Computed values

Ga$_{5}$Hf$_{3}$ in Pmmm | BLYP | V/N: 18.9 A^3/atom
ZrRhNiIn in F-43m | MACE-MPA-0 (machine-learned potential) | V/N: 16.8 A^3/atom
ordered SnSe$_{0.8}$Te$_{0.2}$ in R$\bar{3}$m | PET-MAD-S 1.6 (machine-learned potential) | V/N: 28.4 A^3/atom
ordered K$_{0.4}$Na$_{0.6}$H in C2/m | BEEF-vdW | V/N: 18.0 A^3/atom
CsKSeS in P3m1 | WC | V/N: 36.6 A^3/atom
SrMgAuGe2 in I-4m2 | HSE12+SOC | V/N: 21.6 A^3/atom
Y$_{3}$AsTe$_{2}$ in P$\bar{3}$m1 | r2SCAN | V/N: 27.7 A^3/atom
Ga$_{2}$Fe$_{2}$YC in P4/mmm, +3% biaxial strain in the (001) plane | PET-OMat-S (machine-learned potential) | V/N: 14.2 A^3/atom
MgCd3Te4 in I-42m | HSE06 | V/N: 34.9 A^3/atom
Cu$_{7}$Rh in Fm$\bar{3}$m | HSE06 | V/N: 12.2 A^3/atom
ZnNb$_{4}$SiC$_{2}$ in P$\bar{6}$m2 | N12 | V/N: 13.9 A^3/atom
Ga$_{2}$Mg$_{2}$S$_{2}$Se$_{3}$ in P$\bar{3}$m1 | LDA | V/N: 21.3 A^3/atom
ordered GaP$_{0.25}$As$_{0.5}$Sb$_{0.25}$ in P$\bar{4}$2m | GFN1-xTB (tight binding) | V/N: 24.8 A^3/atom
NiYSi$_{2}$ in R$\bar{3}$m | HSE12 | V/N: 16.3 A^3/atom
ZnBaO$_{2}$ in Cmcm | rigid-ion Morse (force field) | V/N: 15.5 A^3/atom [observed: ZnBaO2 (P3121): volume = 17.00 Å³/atom (diffraction)]
SnGe$_{6}$C in Pm | GFN1-xTB (tight binding) | V/N: 21.8 A^3/atom
ordered MgS$_{0.5}$Se$_{0.5}$ in R$\bar{3}$m | PBEsol | V/N: 18.8 A^3/atom
hcp Zn in P63/mmc, started as Cmcm | MS1 | V/N: 14.4 A^3/atom [observed: volume = 15.21 Å³/atom (diffraction)]
SiGe3 in Imm2 | PBEsol | V/N: 22.0 A^3/atom
GaLiS$_{2}$ in P$\bar{4}$m2 | PBEsol | V/N: 19.4 A^3/atom [observed: GaLiS2 (Pna21): volume = 19.90 Å³/atom (diffraction)]
BaAu2GaGe in I-4m2 | PET-MAD-S 1.6 (machine-learned potential) | V/N: 23.1 A^3/atom
Au$_{3}$Mo in Pmmn | PET-OMat-S (machine-learned potential) | V/N: 17.3 A^3/atom
ZnBeS$_{2}$ in Pmc2$_{1}$ | PBEsol | V/N: 16.5 A^3/atom
zinc-blende BP in F$\bar{4}$3m, -2% biaxial strain in the (110) plane | PBEsol | V/N: 11.2 A^3/atom [observed: unstrained BP (F-43m): volume = 11.77 Å³/atom (diffraction)]